DFT results

* tetragonal SnGeSeTe in P4mm, at 4.5 GPa: PBEsol volume 24.9 Å³ per atom
* orthorhombic Sn3Si6C in Imm2: r2SCAN density of states within about 0.2 eV of the Fermi level 0.121 states/eV per atom, shear modulus (Hill average) 47.78 GPa, Young's modulus (Hill average) 120.0 GPa, Poisson's ratio (Hill average) 0.256, Vickers hardness (empirical estimate) 7.215 GPa, longitudinal speed of sound in a polycrystal 5.964 km/s
* tetragonal Ga2InLuN4 in I-4: r2SCAN formation energy -0.73 eV per atom
* monoclinic Zn5BeSSe5 in Pm: MACE-MPA-0+D3(BJ) (machine-learned potential) lowest optical phonon at the zone centre (negative if imaginary) 48.10 cm⁻¹
* tetragonal AuZr3 in P4/mmm, constrained to the Nb3Au lattice: WC resistivity times mean free path, ρλ (in the basal plane) 6.782 10⁻¹⁶ Ω m², resistivity times mean free path, ρλ (along c) 9.550 10⁻¹⁶ Ω m²
* rhombohedral Al6InN7 in R3m, uniaxial strain ∥ [0001]: +1%: PBEsol (remark: doubtful) mean electronic relative permittivity 5.151, long-wavelength refractive index (mean over directions) 2.269
* chalcopyrite copper aluminum ditelluride: r2SCAN static dielectric constant 10.1
* trigonal TiZr5O3 in P31m: SevenNet-0 (machine-learned potential) transverse speed of sound in a polycrystal 2.387 km/s, elastic Debye temperature 327.1 K
* Mg3Mn3Se4Te2 in P3m1, +1% biaxial strain in the (0001) plane: HSE06 (remark: not the ground state) magnetic moment 1.25 μB per atom
* hexagonal strontium oxide in P6_3/mmc: r2SCAN (remark: without LO-TO splitting) highest zone-center phonon 480 cm⁻¹; vs lab value: SrO (Fm-3m): highest zone-centre phonon 224 cm⁻¹
* tetragonal V2Hf2N3 in I4/mmm: MACE-MPA-0 (machine-learned potential) formation energy -1.28 eV per atom
* polar orthorhombic hafnium oxide in Pca2_1, uniaxial strain ∥ [010]: -2%: HSE06 calculated band gap 6.08 eV; vs lab value: unstrained HfO2 (phase not stated): band gap 5.5 eV (bulk)